Calculated properties

| compound | symmetry | system | theory | remark | result | expt. |
|---|---|---|---|---|---|---|
| Ba3RuO6 | P21/c, no. 14 | - | r²SCAN+rVV10 | - | rigidity modulus 20 GPa; elastic modulus (E) 57 GPa | - |
| ScMoO2 | P2/c, no. 13 | - | r2SCAN | - | magnetic moment 0.00 Bohr magnetons per atom | - |
| Nb2BeSi | Amm2, no. 38 | - | r2SCAN | - | mass per unit volume 6.50 g/cm3; E_hull (compound itself excluded from the hull) 22 meV atom⁻¹; atomization energy per atom 5.95 eV atom⁻¹; DOS(E_F) 0.24 per eV per atom | - |
| (100) triclinic Ag2Mo2O7 surface | - | - | r2SCAN | perhaps lowered by a distortion | surface energy per unit area 0.35 J/m^2 | - |
| Sr3Ga3Ge2SbO14 | P321, no. 150 | - | HSE06 | - | magnetic moment 0.00 Bohr magnetons per atom | - |
| wurtz-stannite Cu2CdSiSe4 | - | - | an optimally tuned hybrid (PBE-based) | - | tuned short-range exact-exchange mixing parameter 26.3 %; quadratic spread of the Wannier function used to tune the functional 4.59 Å² | - |
| Rh3AuZn4 | Pmmm, no. 47 | - | r2SCAN | - | formation enthalpy -0.43 eV atom⁻¹ | - |
| Mg2InSbN4 | Pmn21, no. 31 | oxygen-on-nitrogen substitution | a hydrogen-like model (on r²SCAN's band mass) | a hydrogen-like estimate | donor level below the CBM 0.03 eV; depth of the deepest CTL from the closest band edge 0.03 eV | - |
| Ruddlesden-Popper Ca3Ti2O7 | - | potassium-on-calcium substitution | r²SCAN, against HSE06's band edges | - | donor level below the CBM 2.90 eV; acceptor transition level relative to the valence band maximum 1.17 eV; depth of the deepest CTL from the closest band edge 1.17 eV | - |
| KMgSb | P63/mmc | - | r²SCAN+rVV10 | - | rigidity modulus 18 GPa; elastic modulus (E) 42 GPa | - |
| Li6AuTl | R-3m | - | r²SCAN+rVV10 | - | magnetic moment 0.00 Bohr magnetons per atom | - |
| Cu2NiMn3O8 | P4332, no. 212 | - | r2SCAN | - | mass per unit volume 5.69 g/cm3; E_hull (compound itself excluded from the hull) -19 meV atom⁻¹; atomization energy per atom 4.83 eV atom⁻¹ | - |
| Sc4V23GaGe24 | C2, no. 5 | - | r2SCAN | - | mass per unit volume 6.69 g/cm3; E_hull (compound itself excluded from the hull) 18 meV atom⁻¹; atomization energy per atom 4.66 eV atom⁻¹; DOS(E_F) 0.31 per eV per atom | - |
| SrSmAl3O7 | Cmm2, no. 35 | - | r2SCAN | - | bulk modulus K 120 GPa | - |
| Hf3ZrC2 | R-3m | - | r²SCAN+rVV10, for its lowest face | - | surface energy γ 2.22 J/m^2; Φ 3.73 eV | - |
| LiLaSe2 | R-3m, no. 166 | - | QSGW with the vertex | - | QP energy gap at the vertex-corrected QSGW level 2.93 eV; lowest direct QP bandgap (QSGW incl. vertex correction) 3.75 eV | - |
| Sc5Sn3 | P63/mcm, no. 193 | - | r2SCAN | - | atomic volume 23.4 Å3/atom | volume = 22.85 Å³/atom (diffraction) |
| CoP3 skutterudite | - | - | r2SCAN | - | bulk modulus K 158 GPa | bulk modulus = 152 GPa (skutterudite) |
| (111) C15 CaIr2 surface | Fd-3m, no. 227 | - | r2SCAN | - | E_ad (intact N2, r2SCAN) -1.46 eV | - |
| ordered MgTa0.0625Nb1.9375O6 | P1, no. 1 | - | r2SCAN | - | magnetic moment 0.00 Bohr magnetons per atom | - |
| Tl2LaCl5 | Pnma, no. 62 | - | r²SCAN+U ΔSCF, scaled to measurement | - | estimated E_abs (Ce³⁺, lowest 4f→5d) 3.75 eV | - |
| Sc3Hf4N8 | C2/m, no. 12 | - | r2SCAN | 100% if the elements aren't told apart | Wulff area fraction of the main facet family 34 % | - |
| LiSrBS3 | Pnma, no. 62 | - | r2SCAN | - | bulk modulus K 38 GPa | - |
| Ti3C2Sb | P63/mmc, no. 194 | - | PBEsol | - | magnetic moment 0.00 Bohr magnetons per atom | - |
| Ag3Al | Pmmn, no. 59 | - | r2SCAN | - | formation enthalpy -0.03 eV atom⁻¹ | - |
| (100) ordered ZnTe0.75Se0.25 surface | P-43m, no. 215 | - | r2SCAN | - | surface energy per unit area 0.46 J/m^2 | - |
| (110) GdPdIn surface | Pnma, no. 62 | - | r2SCAN | - | surface energy per unit area 1.12 J/m^2 | - |
| CdAs4 | P21/c | - | r²SCAN+rVV10 | - | magnetic moment 0.00 Bohr magnetons per atom | - |
| PbB2Se4 | I422, no. 97 | - | r2SCAN | - | bulk modulus K 45 GPa | - |
| defect chalcopyrite HgGa2S4 | - | - | r²SCAN+rVV10 | - | mass per unit volume 4.96 g/cm3; E_hull (compound itself excluded from the hull) -26 meV atom⁻¹; atomization energy per atom 3.39 eV atom⁻¹ | density = 4.9 g/cm³ |
| (101) Pd4PbSb3 surface | Imm2, no. 44 | - | RPBE | - | RPBE E_ad(OH) 0.38 eV; RPBE E_ad(OOH) 3.76 eV; E_ads(OH) − E_ads(OOH) (RPBE) -3.378 eV | - |
| CsLi2PSe4 | I-42m, no. 121 | - | r²SCAN+rVV10 | - | magnetic moment 0.00 Bohr magnetons per atom | - |